ZnPt (No. 221) | revPBE | mean density of states in a window of roughly ±0.2 eV centred on E_F: 0.491 states/eV per atom
InBN2 (No. 115) | DFT-PBEsol (remark: without LO-TO splitting) | ω_max(Γ): 881 1/cm
Ta (Im-3m), +0.75% biaxial strain in the (001) plane | DFT-PBEsol | bulk resistivity at room temperature: 12.8 micro-ohm cm; vs experimental value: unstrained Ta (Im-3m): resistivity = 13.5 μΩ cm (298 K)
InGaO3 II, -1.6% uniaxial deformation along [0001] | DFT-PBEsol | wavenumber of the lowest-lying optical phonon at the Brillouin zone centre (negative if imaginary): 83.46 1/cm | average κ_L at room temperature: 20.15 W/mK | lattice contribution to the thermal conductivity normal to the c axis at room temperature: 20.30 W/mK | c-axis lattice thermal conductivity at room temperature: 19.85 W/mK | Tr(κ_L)/3 at room temperature with zero isotopic mass variance: 20.22 W/mK
C15 CaPt2 (Fd-3m) | DFT-PBE | cell volume per atom: 19.1 A^3/atom
TiPdSi (No. 129) | MACE-MPA-0 (machine-learned potential) | cell volume per atom: 15.6 A^3/atom
NaCl-type BaTe, (110) biaxial strain, ε = +2% | DFT-PBEsol | K_0: 29 GPa; vs experimental value: unstrained BaTe (rock-salt, Fm-3m): bulk modulus = 30.5 GPa
Al | DFT-PBEsol | cell volume per atom: 16.2 A^3/atom; vs experimental value: volume = 16.60 Å³/atom (diffraction)
D022 VAl3 (I4/mmm) | AM05 (remark: doubtful) | mean density of states in a window of roughly ±0.2 eV centred on E_F: 0.208 states/eV per atom
HfMoVC2 (No. 160) | SevenNet-0 (machine-learned potential) | K_0: 244 GPa
cubic ZnS, (001) biaxial strain, ε = -0.8% | revPBE+D3(BJ) | electron effective mass: 0.18 m_0; vs experimental value: unstrained ZnS (zincblende, F-43m): electron mass = 0.34 m_e (average mass at zone centre)
CrB-type NiB, at 9 GPa | revPBE | mean density of states in a window of roughly ±0.2 eV centred on E_F: 0.275 states/eV per atom | Fermi-surface average of v_F: 4.869 10⁵ m/s
IrSn2 (Fm-3m) | PET-OMAD-S (machine-learned potential) | cell volume per atom: 21.2 A^3/atom; vs experimental value: volume = 21.22 Å³/atom (diffraction)
3R-LaCuO2 | vdW-DF2 | theoretical band gap: 2.68 eV
NbFeSb half-Heusler, at 3 GPa | DFT-PBEsol | cell volume per atom: 16.7 A^3/atom
PtAg2 (No. 164) | EAM (force field) | cell volume per atom: 15.8 A^3/atom
Fe2ZrSi2 (No. 139) | r2SCAN+rVV10 | enthalpy of formation: -0.51 eV/atom
rock-salt TaC (No. 225), at 8 GPa | PET-OMAD-S (machine-learned potential) | K_0: 338 GPa; vs experimental value: TaC (rock salt, Fm-3m) at ambient pressure: bulk modulus = 283 GPa (single crystal, from measured single-crystal elastic constants)
Ag (Fm-3m) | WC (remark: doubtful) | mean density of states in a window of roughly ±0.2 eV centred on E_F: 0.259 states/eV per atom
WMo2 (No. 139) | PET-OMAD-S (machine-learned potential) (remark: without LO-TO splitting) | ω_max(Γ): 260 1/cm
rock-salt CaS (No. 225), uniaxial [001] strain of +2%, laterally clamped | PBEsol+D3 (remark: doubtful) | electron effective mass: 0.38 m_0
InGa2As3 (I-4m2) | DFT-PBE | cell volume per atom: 25.7 A^3/atom
Hg2SeTe (R3m) | PET-OMAD-S (machine-learned potential) | cell volume per atom: 31.7 A^3/atom
Li2CN2 (No. 139), (001) biaxial strain, ε = +3% | DFT (r2SCAN) | cell volume per atom: 12.1 A^3/atom; vs experimental value: unstrained Li2CN2 (I4/mmm): volume = 11.78 Å³/atom (diffraction)